DFT results

| crystal | symmetry | system | measured | functional | remark | result |
|---|---|---|---|---|---|---|
| PtReSe₂Te₂ | #6 | - | - | vdW-DF-cx | - | volume per atom 23 A^3/atom |
| TaAl₂ | #180 | - | - | MACE-MPA-0 (machine-learned potential) | - | volume per atom 17 A^3/atom |
| Al2O3 | R-3 | -1% uniaxial strain along [0001] | unstrained Al2O3 (amorphous): electronic permittivity 3.2; unstrained Al2O3 (phase not stated): refractive index 1.8 (rounded); unstrained Al2O3 (sapphire, R-3c): size of the birefringence 0.0079 (single crystal, at 900 nm) | PBEsol | - | softest optical mode frequency at q = 0 (negative if unstable) 279.9 cm⁻¹; ε_∞ (isotropic average) 3.166; polarization-averaged long-wavelength refractive index 1.779; birefringence n_∥ − n_⊥ relative to the optic axis -0.045 |
| BiTe | P-3m1 | +1.2% biaxial strain in the (0001) plane | unstrained BiTe (P-3m1): volume 33.94 Å³/atom (diffraction) | GFN1-xTB (tight binding) | - | volume per atom 31 A^3/atom |
| Ta2NbCN2 | P3m1 | - | - | SevenNet-l3i5 (machine-learned potential) | - | G_H 159.4 GPa; aggregate Young's modulus Y (VRH) 411.0 GPa; c11 526.8 GPa; c12 223.3 GPa; c13 182.0 GPa; c33 716.7 GPa |
| Pb₃Ti₂SnO₉ | #99 | -1.6% biaxial strain parallel to (001) | - | r2SCAN | - | computed band gap 2.0 eV |
| tetradymite-type Sb₂SeTe₂ | - | (0001) plane strained biaxially by +1.6%, remaining dimensions unchanged | unstrained Sb2SeTe2 (rhombohedral tetradymite-type, R-3m): highest zone-centre phonon 168 cm⁻¹ (300 K, polarised micro-Raman) | PET-OMat-S+D3(BJ) (machine-learned potential) | without LO-TO splitting | ω_max(Γ) 174 cm⁻¹ |
| 1T-niobium ditelluride | #164 | applied [11̄00]–[0001] shear of +3.38% | - | LDA | - | electronic density of states near the Fermi level (within about 0.2 eV) 0.633 states/eV per atom; average band velocity magnitude at E_F 4.689 10⁵ m/s; strain energy 2.159 meV/atom; shear stress τ 0.821 GPa |
| GaBN₂ | #189 | - | - | rev-vdW-DF2 | - | computed min. direct gap 2.438 eV |
| WMoPtSi₃ | #38 | - | - | r2SCAN | - | ΔE_f 0.0 eV atom⁻¹ |
| orthorhombic tridymite (silica) | #20 | - | SiO2 (α-quartz, P3121): band gap 8.9 eV | HSE06@PBE | - | computed band gap 7.3 eV |
| CdZnS₂ | #115 | (001) plane strained biaxially by -4.5%, remaining dimensions unchanged | - | HSE06 | - | computed band gap 2.4 eV |
| GaAlPSb | #25 | +1% biaxial strain parallel to (010) | - | PBE0 | doubtful: the step to a band edge, which was taken from another method's bands, may not hold here | computed min. direct gap 1.674 eV |
| Sr2SeSO2 | Cc | +3% biaxial strain in the (001) plane, other dimensions held | - | PBEsol | - | computed band gap 1.2 eV |
| BaSrZrHfO6 | Pmmm | - | - | r2SCAN | doubtful | directional harmonic mean hole mass ⟨1/m_h*⟩⁻¹ 1.294 m_0 |
| PdAu₃ | #139 | uniaxially strained by +1.5% along [001], zero transverse strain | - | PBEsol | - | electronic density of states near the Fermi level (within about 0.2 eV) 0.331 states/eV per atom; average band velocity magnitude at E_F 9.029 10⁵ m/s; strain energy 2.270 meV/atom; tension-positive uniaxial stress 3.006 GPa |